Calculated properties

1. rhombohedral Ba4PtO6 (R-3c): r²SCAN volume 17.5 Å³/atom; vs measured: volume = 17.26 Å³/atom (diffraction)
2. Bi2MgO4 (P42/mbc): r²SCAN electronic permittivity 4.59, lowest optical vibration at Γ 29 cm⁻¹, highest vibration at Γ, with the longitudinal shift 703 cm⁻¹
3. orthorhombic Ta5O11Cl2 (Amm2): r2SCAN+D4 density 6.80 g/cm³, energy above competing phases 58 meV/atom, states at Fermi level 0.18 per eV per atom
4. tetragonal Ta2In (P4/nmm): r2SCAN+rVV10 net magnetic moment 0.00 μB/atom
5. monoclinic BaCuGe (C2/m): r²SCAN net magnetic moment 0.00 μB/atom
6. trigonal K2PtC2 (P-3m1), (21-30) face: r²SCAN surface energy 0.38 J/m2
7. monoclinic CaScHf3N5 (C2/m): GGA-PBEsol net magnetic moment 0.00 μB/atom
8. cubic NaLaRuH6 (F-43m): r²SCAN net magnetic moment 0.00 μB/atom